Task: estimate the DFT-PBEsol result for AgYPo2 (R-3m).
Answer: elastic constant C33 69.50 GPa, elastic constant C44 14.36 GPa, Poisson's ratio (Hill average) 0.356, longitudinal speed of sound in a polycrystal 2.968 km/s, transverse speed of sound in a polycrystal 1.401 km/s and elastic Debye temperature 151.2 K

Q: What does DFT-PBEsol give for WNi4 (I4/m)?
A: The elastic constant C33 is 353.2 GPa, the elastic constant C44 is 159.8 GPa, the Poisson's ratio (Hill average) is 0.319, the longitudinal speed of sound in a polycrystal is 5.775 km/s, the transverse speed of sound in a polycrystal is 2.977 km/s and the elastic Debye temperature is 442.7 K.

Task: estimate the DFT-PBEsol result for TaWAl10 (P312).
Answer: elastic constant C33 266.5 GPa, elastic constant C44 98.46 GPa, Poisson's ratio (Hill average) 0.200, longitudinal speed of sound in a polycrystal 6.635 km/s, transverse speed of sound in a polycrystal 4.062 km/s and elastic Debye temperature 535.0 K

Q: What does DFT-HSE06 give for ZrTiNi2Si2 (R3m)?
A: The elastic constant C33 is 298.0 GPa, the elastic constant C44 is 94.04 GPa, the Poisson's ratio (Hill average) is 0.255, the longitudinal speed of sound in a polycrystal is 7.184 km/s, the transverse speed of sound in a polycrystal is 4.120 km/s and the elastic Debye temperature is 552.1 K.

Q: What does DFT-HSE06 give for La2ZrO2 (I4/mmm)?
A: The elastic constant C33 is 57.35 GPa, the elastic constant C44 is 14.85 GPa, the Poisson's ratio (Hill average) is 0.284, the longitudinal speed of sound in a polycrystal is 3.876 km/s, the transverse speed of sound in a polycrystal is 2.130 km/s and the elastic Debye temperature is 237.9 K.

Q: What does DFT-r2SCAN give for Mo8Ni (I4/mmm)?
A: The elastic constant C33 is 410.1 GPa, the elastic constant C44 is 79.95 GPa, the Poisson's ratio (Hill average) is 0.350, the longitudinal speed of sound in a polycrystal is 6.109 km/s, the transverse speed of sound in a polycrystal is 2.933 km/s and the elastic Debye temperature is 396.7 K.

Q: What does DFT-r2SCAN give for IrCuNi2Al4 (R-3m)?
A: The elastic constant C33 is 355.3 GPa, the elastic constant C44 is 75.33 GPa, the Poisson's ratio (Hill average) is 0.290, the longitudinal speed of sound in a polycrystal is 6.119 km/s, the transverse speed of sound in a polycrystal is 3.330 km/s and the elastic Debye temperature is 476.4 K.

Q: What does DFT-PBEsol give for Ti3VC3N (R3m)?
A: The elastic constant C33 is 541.2 GPa, the elastic constant C44 is 225.8 GPa, the Poisson's ratio (Hill average) is 0.207, the longitudinal speed of sound in a polycrystal is 10.31 km/s, the transverse speed of sound in a polycrystal is 6.266 km/s and the elastic Debye temperature is 975.5 K.

Q: What does DFT-HSE06 give for ZrPt5Ag2 (I4/mmm)?
A: The elastic constant C33 is 221.6 GPa, the elastic constant C44 is 83.69 GPa, the Poisson's ratio (Hill average) is 0.339, the longitudinal speed of sound in a polycrystal is 4.085 km/s, the transverse speed of sound in a polycrystal is 2.017 km/s and the elastic Debye temperature is 266.2 K.

Q: What does DFT-PBEsol give for NbNi2Zn3 (P4/mmm)?
A: The elastic constant C33 is 178.2 GPa, the elastic constant C44 is 126.1 GPa, the Poisson's ratio (Hill average) is 0.338, the longitudinal speed of sound in a polycrystal is 5.315 km/s, the transverse speed of sound in a polycrystal is 2.630 km/s and the elastic Debye temperature is 375.5 K.

Q: What does DFT-r2SCAN give for BaNi2Si (P63/mmc)?
A: The elastic constant C33 is 126.0 GPa, the elastic constant C44 is 12.39 GPa, the Poisson's ratio (Hill average) is 0.333, the longitudinal speed of sound in a polycrystal is 4.520 km/s, the transverse speed of sound in a polycrystal is 2.263 km/s and the elastic Debye temperature is 279.7 K.

Task: estimate the DFT-PBEsol result for TaNb2W4Cr (R-3m).
Answer: elastic constant C33 397.1 GPa, elastic constant C44 117.6 GPa, Poisson's ratio (Hill average) 0.324, longitudinal speed of sound in a polycrystal 5.138 km/s, transverse speed of sound in a polycrystal 2.624 km/s and elastic Debye temperature 348.9 K

Q: What does HSE06+D3 give for ScAl3S4F4 (P3m1)?
A: The elastic constant C33 is 18.56 GPa, the elastic constant C44 is 7.72 GPa and the Poisson's ratio (Hill average) is 0.293.

Task: estimate the DFT-PBEsol result for Nb4MoGe3 (I4/mcm).
Answer: elastic constant C33 357.1 GPa, elastic constant C44 90.00 GPa, Poisson's ratio (Hill average) 0.275, longitudinal speed of sound in a polycrystal 6.265 km/s, transverse speed of sound in a polycrystal 3.491 km/s and elastic Debye temperature 459.5 K

Q: What does DFT-PBEsol give for LiS (P63/mmc)?
A: The elastic constant C33 is 107.9 GPa, the elastic constant C44 is 13.97 GPa, the Poisson's ratio (Hill average) is 0.267, the longitudinal speed of sound in a polycrystal is 5.746 km/s, the transverse speed of sound in a polycrystal is 3.238 km/s and the elastic Debye temperature is 427.1 K.

Task: estimate the CAM-B3LYP result for ScNi2TaO6 (R3).
Answer: elastic constant C33 300.6 GPa, elastic constant C44 95.00 GPa, largest spin moment on one atom 1.724 μB, Poisson's ratio (Hill average) 0.300, longitudinal speed of sound in a polycrystal 6.888 km/s and transverse speed of sound in a polycrystal 3.683 km/s

Task: estimate the DFT (LDA) result for SnO2 (I-42d) (remark: doubtful: it relaxed to a cell whose proportions differ from the given one's by over 8%).
Answer: elastic constant C33 6.12 GPa, elastic constant C44 1.41 GPa, Poisson's ratio (Hill average) 0.326, longitudinal speed of sound in a polycrystal 1.853 km/s, transverse speed of sound in a polycrystal 0.942 km/s and elastic Debye temperature 114.6 K
In the lab, SnO2 (P42/mnm) shows a Poisson's ratio of 0.29 (single crystal, Voigt-Reuss-Hill average of ultrasonic elastic constants), a longitudinal speed of sound of 7.046 km/s (single crystal, Voigt-Reuss-Hill average of ultrasonic elastic constants) and a transverse speed of sound of 3.81 km/s. In the lab, SnO2 (rutile, P42/mnm) shows a Debye temperature of 563 K.

Q: What does DFT-HSE06 give for ordered Sr0.25Ca0.75Au (P3m1)?
A: The elastic constant C33 is 17.58 GPa, the elastic constant C44 is 9.33 GPa, the Poisson's ratio (Hill average) is 0.358, the longitudinal speed of sound in a polycrystal is 2.390 km/s, the transverse speed of sound in a polycrystal is 1.124 km/s and the elastic Debye temperature is 119.8 K.

Q: What does DFT-PBEsol give for NbRu (P4/nmm)?
A: The elastic constant C33 is 315.9 GPa, the elastic constant C44 is 71.33 GPa, the Poisson's ratio (Hill average) is 0.351, the longitudinal speed of sound in a polycrystal is 5.681 km/s, the transverse speed of sound in a polycrystal is 2.723 km/s and the elastic Debye temperature is 364.4 K.

Q: What does DFT-HSE06 give for Ti4AlC2O (P-6m2)?
A: The elastic constant C33 is 375.8 GPa, the elastic constant C44 is 130.3 GPa, the Poisson's ratio (Hill average) is 0.189, the longitudinal speed of sound in a polycrystal is 9.124 km/s, the transverse speed of sound in a polycrystal is 5.649 km/s and the elastic Debye temperature is 817.1 K.

Q: What does DFT-PBEsol give for Ta4VW5 (P4/mmm)?
A: The elastic constant C33 is 386.5 GPa, the elastic constant C44 is 62.62 GPa, the Poisson's ratio (Hill average) is 0.370, the longitudinal speed of sound in a polycrystal is 4.548 km/s, the transverse speed of sound in a polycrystal is 2.065 km/s and the elastic Debye temperature is 274.8 K.

Q: What does DFT-r2SCAN give for Sc4AgNi2Li (R-3m)?
A: The elastic constant C33 is 123.8 GPa, the elastic constant C44 is 33.02 GPa, the Poisson's ratio (Hill average) is 0.337, the longitudinal speed of sound in a polycrystal is 5.105 km/s, the transverse speed of sound in a polycrystal is 2.531 km/s and the elastic Debye temperature is 325.9 K.

Task: estimate the HSE12s result for BaYRe4P4 (P4/mmm) (3 GPa).
Answer: elastic constant C33 163.8 GPa, elastic constant C44 49.47 GPa, Poisson's ratio (Hill average) 0.360, longitudinal speed of sound in a polycrystal 4.362 km/s, transverse speed of sound in a polycrystal 2.042 km/s and elastic Debye temperature 261.8 K

Task: estimate the DFT-PBEsol result for Ta3MoC4 (I4/mmm).
Answer: elastic constant C33 778.0 GPa, elastic constant C44 169.2 GPa, Poisson's ratio (Hill average) 0.238, longitudinal speed of sound in a polycrystal 6.953 km/s, transverse speed of sound in a polycrystal 4.079 km/s and elastic Debye temperature 609.9 K